DFT results

Q: What does DFT-LDA give for rhombohedral MnFe3Pb4 intermetallic (R3) (remark: doubtful: it includes the strain energy of another functional's geometry)?
A: The energy of formation is 0.70 eV/atom.

Q: What does r2SCAN+rVV10 give for rhombohedral zinc manganese titanium oxide ZnMn2TiO6 (R3) (-1.5% equibiaxial strain in (0001))?
A: The net moment is 0.20 μB/atom.

Task: estimate the GAM result for rhombohedral barium vanadium fluoride BaVF6 (R-3m).
Answer: energy of formation -3.27 eV/atom

Task: estimate the vdW-DF-cx result for N (Immm) (at 1.5 GPa) (remark: doubtful).
Answer: hole mass (harmonic mean over directions) 3.958 m_e

Q: What does r2SCANh give for monoclinic As1 Au1 Se4 (C2/c)?
A: The computed band gap is 1.16 eV.

Task: estimate the HSE06 hybrid DFT result for orthorhombic Hg1 Pb3 S3 Se1 (Pmmm).
Answer: density of states within about 0.2 eV of the Fermi level 0.021 states/eV per atom

Q: What does MS-B86bl give for B1 tantalum(IV) carbide?
A: The density of states within about 0.2 eV of the Fermi level is 0.299 states/eV per atom and the mean Fermi velocity is 10.01 10⁵ m/s.

Q: What does SevenNet-l3i5 (machine-learned potential) give for orthorhombic calcium rhodium selenide CaRhSe3 (Cmcm)?
A: The energy of formation is -0.88 eV/atom.

Task: estimate the rVV10 result for CH4N2O (Pnma).
Answer: computed band gap 4.95 eV

Q: What does PET-MAD-S 1.6+D3(BJ) (machine-learned potential) give for monoclinic scandium gallium aluminum nitride Sc3GaAl2N6 (Cm) (under uniaxial strain of -1.6% in the [001] direction)?
A: The volume is 11.9 Å³/atom.

Task: estimate the DFT (PBEsol) result for rhombohedral lithium calcium silver chloride LiCa2AgCl6 (R3).
Answer: onset of strong absorption (10 per μm) 4.989 eV, reflectance at 589 nm 9.988 %, refractive index at 589 nm 1.924, extinction coefficient at 589 nm 0.000, refractive index at 193 nm 2.467 and extinction coefficient at 193 nm 0.698

Q: What does DFT (PBEsol) give for monoclinic Mg3 Se3 Te1 Zn1 (Pm)?
A: The mean electron mass is 0.16 m_e.

Task: estimate the revTPSS result for tetragonal scandium iron aluminum silicide Sc2FeAl4Si2 (I4/mmm).
Answer: volume 16.4 Å³/atom

As measured, unstrained SnSe (orthorhombic layered Pmcn, Pnma) has a smallest direct gap of 1.05 eV (300 K, polarised white-light reflection/transmission).
Q: What does r2SCAN+rVV10 give for orthorhombic stannous selenide (Pnma) (under uniaxial strain of +0.75% in the [001] direction)?
A: The computed smallest direct gap is 1.160 eV.

Task: estimate the DFT-LDA result for orthorhombic Ca4 Se1 Te3 (Cmmm).
Answer: elastic Debye temperature 276.7 K

Task: estimate the DFT (PBEsol) result for tetragonal strontium praseodymium scandium oxide SrPr2Sc2O7 (I4/mmm).
Answer: volume 13.7 Å³/atom

Task: estimate the HSE06 hybrid DFT result for tetragonal Cd1 Mg1 Pb1 S4 Sn1 (I-4).
Answer: computed smallest direct gap 1.682 eV and hole mass (harmonic mean over directions) 0.731 m_e

Task: estimate the DFT (PBEsol) result for HfPdCoGa (F-43m).
Answer: elastic Debye temperature 206.1 K

Q: What does PET-OMAD-S (machine-learned potential) give for cubic magnesium gold antimonide MgAuSb (F-43m) (+1% equibiaxial strain in (001))?
A: The energy relative to the unstrained cell is 0.923 meV/atom and the mean in-plane stress, positive in tension is 0.672 GPa.

Task: estimate the MS0 result for monoclinic silver cadmium aluminum telluride AgCdAlTe3 (Cm) (remark: doubtful).
Answer: hole mass (harmonic mean over directions) 0.623 m_e

Task: estimate the r2SCAN meta-GGA result for tetragonal Nb3Mo2Ru5 intermetallic (P4/mmm).
Answer: density of states within about 0.2 eV of the Fermi level 1.055 states/eV per atom

Q: What does r2SCAN+rVV10 give for orthorhombic molybdenum tungsten telluride Mo3WTe8 (Imm2) (-0.75% equibiaxial strain in (010))?
A: The volume is 25.5 Å³/atom.

Task: estimate the BEEF-vdW result for orthorhombic C4 Ge2 Si3 Sn3 (Pmm2).
Answer: volume 16.9 Å³/atom

Task: estimate the QSGW result for tetragonal titanium orthosilicate (I41/a) (under uniaxial strain of +4.5% in the [110] direction).
Answer: computed band gap 4.93 eV

Q: What does PET-MAD-S 1.6 (machine-learned potential) give for trigonal P2 Se6 Sn3 (P-3)?
A: The volume is 27.6 Å³/atom.

Task: estimate the DFT (PBEsol) result for WGa (I41/amd).
Answer: volume 15.2 Å³/atom

Q: What does SevenNet-0 (machine-learned potential) give for KSbSe2 (P4/mbm) (remark: without LO-TO splitting)?
A: The top optical phonon is 171 cm-1.

Task: estimate the SevenNet-0 (machine-learned potential) result for rhombohedral B2 Ca1 O6 Y1 (R-3).
Answer: elastic constant C44 31.72 GPa, Poisson's ratio (Hill average) 0.342, longitudinal speed of sound in a polycrystal 6.176 km/s, transverse speed of sound in a polycrystal 3.023 km/s and elastic Debye temperature 433.9 K

Task: estimate the r2SCAN meta-GGA result for Sc4IrCu2Zn (R-3m).
Answer: volume 17.2 Å³/atom

Task: estimate the SevenNet-l3i5 (machine-learned potential) result for Bi2Si3O9 (P63/m) (-0.75% biaxial strain in the (10-10) plane).
Answer: energy relative to the unstrained cell 0.562 meV/atom and mean in-plane stress, positive in tension -0.847 GPa

Task: estimate the MACE-MPA-0 (machine-learned potential) result for triclinic Al1 As5 B2 Ga2 (P1) (Cm chemical order, 42% hetero-pairs).
Answer: volume 19.4 Å³/atom

Q: What does DFT (PBEsol) give for Ba3Sr5Ti8O24 (P4/mmm)?
A: The volume is 12.1 Å³/atom.